- Sr3Al2P4 (C2/c): DFT-HSE06 theoretical energy band gap 2.0 eV
- intermetallic TaIrZn (No. 44): DFT-r2SCAN crystallographic density D$_{x}$ 16.07 g/cm3, average distance from each atom to its closest neighbor 2.695 angstrom, lattice constant a 2.845 angstrom, unit-cell parameter b 3.897 angstrom, c-axis lattice parameter 8.174 angstrom, mean distance between the zinc site and the 12 closest atoms 2.773 angstrom
- intermetallic Zn$_{3}$Al$_{5}$ (No. 65): DFT-r2SCAN intrinsic resistivity at 300 K 4 micro-ohm cm
- GaAl4N2P3 (I-4m2): DFT-HSE06 theoretical energy band gap 0.6 eV
- intermetallic Rh$_{2}$ZnGa (No. 123): DFT-PBEsol heat of formation -0.6 eV per atom
- Sn$_{3}$Si$_{4}$C$_{3}$ (No. 8): SG4 theoretical energy band gap 0.0 eV
- VInO$_{2}$ (vanadium indium oxide) (No. 166): WC total magnetic moment per atom 0.4 μ_B/atom
- Zn$_{3}$STe$_{2}$ (No. 36): PBEsol+D3(BJ) conduction-band effective mass 0.11 m0
- KVOBr$_{3}$Cl (No. 1), +0.75% biaxial strain in the (001) plane: DFT-r2SCAN theoretical energy band gap 1.0 eV
- Sr$_{2}$NiO$_{3}$ (strontium nickel oxide) (No. 71): DFT-r2SCAN volume per atom 14 Å3/atom
- intermetallic TaTiZn$_{4}$ (No. 47): DFT-PBEsol (remark: without LO-TO splitting) highest phonon wavenumber at q = 0 (without LO–TO splitting) 277 cm⁻¹
- BaCu$_{2}$GeS$_{4}$ (No. 152): DFT-PBEsol volume per atom 21 Å3/atom; vs experiment: BaCu2GeS4 (P31): volume = 21.65 Å³/atom (diffraction)
- Sn8GeSi (I-4): PET-OMAD-S (machine-learned potential) (remark: without LO-TO splitting) highest phonon wavenumber at q = 0 (without LO–TO splitting) 312 cm⁻¹
- KCaP (potassium calcium phosphide) (No. 189): PET-MAD-S 1.6+D3(BJ) (machine-learned potential) heat of formation -0.7 eV per atom
- intermetallic PtRu$_{3}$ (No. 221): DFT (LDA) volume per atom 14 Å3/atom
- geikielite (magnesium titanium trioxide) (No. 148), -1.5% uniaxial strain along [0001]: DFT-r2SCAN theoretical lowest direct band-gap energy E$_{dir}$ 4.054 eV; vs experiment: unstrained MgTiO3 (geikielite, R-3): band gap = 3.7 eV